First-principles data

We ran DFT (r2SCAN) on HfSi₂O₆ in C222, No. 21 (pressurized to 5 GPa) and found that its a-axis lattice constant is 5.098 Å, its cell length b is 9.599 Å, its lattice parameter c is 5.906 Å, its density is 3.800 g cm⁻³, its average nearest-neighbor distance ⟨dNN⟩ is 1.634 Å and its d_min(O–first shell) is 1.595 Å.

In experiments on unstrained SiSe2 (phase not stated), the band gap is 2.4 eV. We ran HSE06@PBE on orthorhombic SiSe2 in Ibam (-3% biaxial strain in the (001) plane) and found that its theoretical bandgap energy is 2.38 eV.

When Ti3IrNi3Si5 in R3m (-1% biaxial strain in the (0001) plane) is calculated with DFT (r2SCAN), the density of states N(E) averaged over approximately EF ± 0.4 eV is 0.418 states/eV per atom, the strain energy is 2.761 meV atom⁻¹ and the average in-plane normal stress (+ tensile, − compressive) is -2.750 GPa.

When NbPd₂ in Immm, No. 71 (-1.2% (001) biaxial strain) is calculated with hybrid DFT (HSE06), the theoretical bandgap energy is 0.00 eV.

When SnSiC₂ in Pmm2, No. 25 is calculated with rev-vdW-DF2, the cell volume per atom is 15.0 Å³ per atom.

When Ag4AlGa3Se8 in C2 (on the lattice of Ag4AlGa3S8) is calculated with N12-SX (remark: doubtful: the cells may differ in a second way, such as a distortion that only some of them made, so their differences needn't come from the stated change), the theoretical bandgap energy is 2.08 eV.

We ran hybrid DFT (HSE06) on Hf₂OCl₅ in I4/mmm, No. 139 (+1% (001) biaxial strain) and found that its theoretical bandgap energy is 0.00 eV.

We ran PET-MAD-S 1.6 (machine-learned potential) on Pd₂AlSi in P2₁/c, No. 14 and found that its cell volume per atom is 15.1 Å³ per atom.

When KGaBr₆ in P1, No. 1 (cell parameters taken from RbGaBr₆) is calculated with HSEsol (remark: doubtful), the directionally averaged hole effective mass (harmonic mean) is 2.825 m_0.

When C₁₈H₄Cl₄As₄S₄ in P1̄, No. 2 (under uniaxial strain of +3% in the [001] direction, other dimensions fixed) is calculated with rVV10 (remark: doubtful), the electron band mass is 2.57 m_0.

We ran CHGNet 0.3.0+D3(BJ) (machine-learned potential) on NiAs-type baria in P6₃/mmc, No. 194 (-2.4% (112̄0) biaxial strain) and found that its cell volume per atom is 20.6 Å³ per atom.

When W₄CoGaS₈ in F4̄3m, No. 216 is calculated with DFT (r2SCAN) (remark: doubtful: it includes the strain energy of another functional's geometry), the formation energy is -0.65 eV per atom.

We ran MACE-MPA-0 (machine-learned potential) on Ba₃La₆CoCu₂ in P3̄1m, No. 162 (ordering with P3̄1m symmetry, 33% of pairs unlike) and found that its total energy with respect to the P3̄1m configuration with 67% unlike-atom pairs is 3.924 meV atom⁻¹.

We ran DFT (LDA) on NbSeSH in R3m and found that its electron band mass is 0.65 m_0.

When Ir₂Rh₃Pt₂ in C2/m, No. 12 is calculated with DFT (PBEsol), the cell volume per atom is 14.1 Å³ per atom.

We ran DFT (PBEsol) on Ta₂TiSiC₄ in P3m1, No. 156 (+1% (101̄0) biaxial strain) and found that its theoretical bandgap energy is 0.00 eV.

In the lab, TaS2 (P63/mmc) shows a formation enthalpy of -354 kJ/mol (powder, Kubaschewski's thermochemical tables). We ran PET-OMat-S (machine-learned potential) on tantalum disulphide in Fmm2, No. 42 (orthorhombic Fmm2 starting geometry) (remark: doubtful: it includes the strain energy of another functional's geometry) and found that its formation energy is -1.05 eV per atom.

When Cs₂KGaF₆ in Fm3̄m, No. 225 is calculated with PET-OMat-S (machine-learned potential), the B0 is 32 GPa.

When Lu₂SSe₂ in Immm, No. 71 is calculated with DFT (PBEsol), the electron band mass is 0.33 m_0.

We ran HSE06+D3 on ruthenium tetraoxide in C2/c, No. 15 (pressurized to 2 GPa) and found that its theoretical bandgap energy is 3.70 eV.

We ran DFT (LDA) on a 2D slab of antimony(III) sulfide (εxx = +1.6%, other strain components zero, x ∥ shortest lattice vector) and found that its valence band maximum below the vacuum level is 5.66 eV.

We ran rVV10 on C₂₀H₁₃Br₂N in P1̄, No. 2 (remark: doubtful) and found that its electron band mass is 4.14 m_0.

When MgIn4Sb4S in R3m is calculated with DFT (PBEsol), the formation energy is -0.25 eV per atom.

We ran revTPSS on Ni₂CuSn in Fm3̄m, No. 225 (remark: doubtful: it includes the strain energy of another functional's geometry) and found that its formation energy is -0.20 eV per atom.